Calculated properties

- RbLi2SeCl in No. 107: LAK mean atomic volume 24 A^3/atom
- Sc2CrN3 in I4/mmm: hybrid DFT (HSE06) (remark: not the ground state; doubtful) calculated bandgap 0.7 eV
- cubic Sr$_2$FeWO$_6$ (SFWO) in Fm$\bar{3}$m, cubic: AM05 mean atomic volume 12 A^3/atom; vs measured: Sr2FeWO6 (P21/c): volume = 12.57 Å³/atom (diffraction)
- cubic TiNb$_2$ in Fd$\bar{3}$m, cubic: PBEsol+DMFT largest screened d-shell local moment in the paramagnetic phase 0.405 μ_B, largest instantaneous d-shell magnetic moment 1.751 μ_B, mass enhancement m*/m 1.233
- CsCl-type ScZn: MACE-MPA-0 (machine-learned potential) formation energy from the elements -0.4 eV per atom; vs measured: formation enthalpy = -83 kJ/mol (298 K, high-temperature direct synthesis calorimetry)
- tetragonal Ti$_6$In$_2$O in P4/mmm, tetragonal: DFT (PBEsol) mean atomic volume 16 A^3/atom
- Mg2Hf3ZrIn6 in I4mm: DFT (r2SCAN) calculated density 8.663 g/cc, nearest-neighbor distance averaged over all atoms 3.117 Å, unit cell dimension a 4.432 Å, c-axis lattice parameter 26.62 Å, average nearest-neighbor distance around Hf (CN = 12) 3.126 Å, average nearest-neighbor distance around Zr (CN = 12) 3.132 Å
- wurtzite CdS in P63mc, -2% uniaxial strain along [0001]: vdW-DF3-opt1 calculated smallest valence-to-conduction band gap at the same k-point 1.009 eV; vs measured: unstrained CdS (greenockite, P63mc): band gap = 2.4 eV
- tetragonal MoIr$_2$Zn in P4/mmm, tetragonal: DFT (r2SCAN) mean atomic volume 14 A^3/atom
- A15 Cr$_3$Ir: r2SCAN+SOC electronic DOS in a window of about ±0.2 eV centered on the Fermi energy 1.348 states/eV per atom
- Pt2Rh3Al5 in P4/mmm: DFT (PBEsol) mean atomic volume 14 A^3/atom
- orthorhombic Ti$_2$RuSi$_2$ in Immm, orthorhombic: DFT (PBEsol) Debye temperature from elastic constants 554.6 K